Compound, Space group, Case, Theory, Remark, Result, observed
PbO (lead(II) oxide), -, atomically thin sheet, PBEsol, -, electron effective mass 0.39 electron masses, -
Fe4PtNi3, No. 12, (001)-plane biaxial strain: +0.5%, PBE, -, "density of states within about 0.2 eV of the Fermi level 0.644 states/eV per atom; spin polarisation near the Fermi level -47.85 %; largest spin moment on one atom 2.738 μB; energy relative to the unstrained cell 0.454 meV/atom; mean in-plane stress, positive in tension 1.318 GPa", -
TiO2 (titanium dioxide), No. 152, (0001)-plane biaxial strain: -2%, PET-OMAD-S+D3(BJ) (machine-learned potential), -, "energy relative to the unstrained cell 0.769 meV/atom; mean in-plane stress, positive in tension -0.412 GPa", -
rock-salt lanthanum monoselenide, No. 225, -, r2SCAN, -, elastic constant C44 17.67 GPa; Poisson's ratio (Hill average) 0.299; longitudinal speed of sound in a polycrystal 4.327 km/s; transverse speed of sound in a polycrystal 2.315 km/s; elastic Debye temperature 252.2 K, "Debye temperature 231 K (calorimetric, low-temperature specific heat)"
GdNi9Sn2, No. 127, -, PBE+U, -, volume 13.7 Å³ per atom, -
Sr2TiNbO6, P4/mmm, +1.6% uniaxial strain along [110], LAK, -, density of states within about 0.2 eV of the Fermi level 0.207 states/eV per atom, -
CdMnS2, No. 156, -, PBEsol, not the ground state; without LO-TO splitting, highest zone-center phonon 303 cm⁻¹, -
Ti2InC, P63/mmc, -, PBEsol, -, density of states within about 0.2 eV of the Fermi level 0.314 states/eV per atom, -
Al3B3N5P, No. 38, -, PET-OMAD-S (machine-learned potential), -, formation energy -0.43 eV per atom, -
C (carbon), No. 227, (001)-plane biaxial strain: -2%, AIREBO (force field), without LO-TO splitting, highest zone-center phonon 1735 cm⁻¹, "unstrained C (diamond, Fd-3m): highest zone-centre phonon 1332 cm⁻¹ (single crystal, Raman)"
PbZn4Se5, No. 139, at 2 gigapascals, vdW-DF, -, density of states within about 0.2 eV of the Fermi level 0.146 states/eV per atom, -
Pb2BiTaO6, R-3, -, SevenNet-0 (machine-learned potential), -, formation energy -1.78 eV per atom, -
TaNbV2O10, No. 6, under +2.25% shear between [010] and [100], PW91, doubtful, electron effective mass 1.46 electron masses, -
corundum-type In2O3, R-3c, +0.5% biaxial strain in the (10-10) plane, PBE, -, calculated band gap 0.91 eV, "unstrained In2O3 (corundum type, R-3c): band gap 3.0 eV (approximate)"
WGe2SiO8, No. 44, at 4 gigapascals, PET-OMat-S (machine-learned potential), -, volume 9.8 Å³ per atom, -
Sn2GeSi5, No. 35, -, PET-OMat-S (machine-learned potential), -, shear modulus (Hill average) 40.99 GPa; Young's modulus (Hill average) 101.8 GPa, -